Simulation summary

Q: What does DD-r²SCANH give for yttrium molybdenum nitride (YMoN₃) (space group Cmcm)?
A: The calculated minimum vertical band gap is 1.978 eV.

When unstrained InSb (F-43m) is measured, the volume is 34.12 Å³/atom (diffraction).
Task: estimate the r2SCAN meta-GGA result for zincblende InSb (space group F4̄3m) (under biaxial strain of +4.5% in the (111) plane).
Answer: V/N 37.5 A^3/atom

Task: estimate the HSE12s result for the Au-Al compound AuAl (space group P6̄m2).
Answer: average DOS within approximately ±0.2 eV of the Fermi level 0.242 states/eV per atom and mean Fermi speed 13.26 10⁵ m/s

Q: What does PET-OMAD-S (machine-learned potential) give for CaCdAl4 (space group F-43m)?
A: The bulk modulus is 58 GPa.

Task: estimate the MS-B86bl result for Ba₂SiSe₅ (space group Cm).
Answer: V/N 32.5 A^3/atom

Task: estimate the rVV10 result for Sb₄Se₄Br₃Cl (space group Cm).
Answer: V/N 30.2 A^3/atom

Experimentally, unstrained AgAlSe2 (chalcopyrite, I-42d) has a density of 5.07 g/cm³ (X-ray).
Task: estimate the r2SCAN meta-GGA result for silver aluminum selenide (AgAlSe₂) (space group P4̄m2) (under biaxial strain of +2.4% in the (001) plane).
Answer: unit cell dimension a 4.033 Å, lattice constant c 6.145 Å, ρ 4.865 g cm⁻³, mean NN distance 2.484 Å, smallest first-neighbour distance of aluminum 2.429 Å and largest Al–ligand distance in the first coordination shell 2.429 Å

Task: estimate the r2SCAN meta-GGA result for BaSr5Mg2Ag4 (space group I4/mmm).
Answer: average DOS within approximately ±0.4 eV of the Fermi level 0.769 states/eV per atom

Q: What does DFT (PBEsol) give for the Ta-Nb-Ni-Pd compound Ta₄Nb₄Ni₃Pd (space group I4mm)?
A: The formation energy is -0.17 eV per atom.

Q: What does r²SCAN+D3(BJ) give for mercury fluoride (HgF) (space group I4/mmm)?
A: The frequency of the lowest Γ-point optical mode (negative values denote imaginary frequencies) is 43.94 cm⁻¹.

Task: estimate the DFT (PBEsol) result for barium cadmium antimonide (BaCd₂Sb) (space group P4mm).
Answer: frequency of the lowest Γ-point optical mode (negative values denote imaginary frequencies) 45.90 cm⁻¹

Q: What does PET-MAD-S 1.6 (machine-learned potential) give for Ag₈SF₆ (space group R3̄) (under biaxial strain of +1% in the (101̄0) plane)?
A: The V/N is 16.1 A^3/atom.

Q: What does AM05+U give for ε-TiO (under biaxial strain of -1.6% in the (101̄0) plane)?
A: The average DOS within approximately ±0.2 eV of the Fermi level is 0.112 states/eV per atom, the E_strained − E_unstrained is 8.028 meV atom⁻¹ and the average in-plane stress (tensile positive) is -7.297 GPa.

In the lab, unstrained AlN (wurtzite, P63mc) shows a band gap of 5.9 eV (300 K).
Task: estimate the HSE06 hybrid DFT result for B1 AlN (-3% (110) biaxial strain, out-of-plane dimension fixed).
Answer: calculated VBM–CBM gap 5.78 eV

Experiment gives MgZn2O3 (alloy, P63mc) a band gap of 3.99 eV (film, optical transmission).
Task: estimate the PBEsol+U result for magnesium zinc oxide (MgZn₂O₃) (space group I4̄m2) (under biaxial strain of +1% in the (001) plane).
Answer: calculated minimum vertical band gap 1.928 eV

Task: estimate the r2SCAN meta-GGA result for Sr₂SnO₂Se₂ (space group C2/m).
Answer: directionally averaged hole effective mass (harmonic mean) 0.907 m_e and Γ-point frequency of the computational cell's topmost phonon branch 581.6 cm⁻¹

Task: estimate the r2SCAN meta-GGA result for the Nb-Ir compound Nb₃Ir (space group Pm3̄n) (+1% (001) biaxial strain, out-of-plane dimension fixed).
Answer: mean NN distance 2.665 Å, smallest first-neighbour distance of niobium 2.575 Å and largest Nb–ligand distance in the first coordination shell 3.180 Å

Task: estimate the optB86b-vdW result for Rh₂SbAsSe₂ (space group P2₁).
Answer: directionally averaged hole effective mass (harmonic mean) 0.336 m_e

Q: What does HSE06 hybrid DFT give for the Ca-Zn-Ag compound Ca₈Zn₃Ag (space group P422)?
A: The formation energy is -0.15 eV per atom.

Q: What does r2SCAN meta-GGA give for the Zr-Nb-Re compound ZrNbRe₂ (space group P4/mmm) ([100]–[001] shear strain: +3.38%)?
A: The frequency of the lowest Γ-point optical mode (negative values denote imaginary frequencies) is 125.4 cm⁻¹.

Q: What does r²SCAN+SOC give for the Pt-Au-Sn compound PtAuSn₄ (space group P4/mmm)?
A: The V/N is 23.9 A^3/atom.

Task: estimate the r2SCAN meta-GGA result for TiNbRu3Ga (space group Amm2) (-1.5% uniaxial strain along [001]).
Answer: unit cell dimension a 3.129 Å, length of lattice vector b 4.338 Å, lattice constant c 12.80 Å, ρ 9.820 g cm⁻³, mean NN distance 2.621 Å and smallest first-neighbour distance of niobium 2.618 Å

Task: estimate the r2SCAN meta-GGA result for RaSnCl3F3 (space group P1).
Answer: V/N 24.5 A^3/atom

Q: What does mBEEF give for ZrPt2In (space group Fm-3m)?
A: The average DOS within approximately ±0.2 eV of the Fermi level is 0.537 states/eV per atom and the mean Fermi speed is 6.411 10⁵ m/s.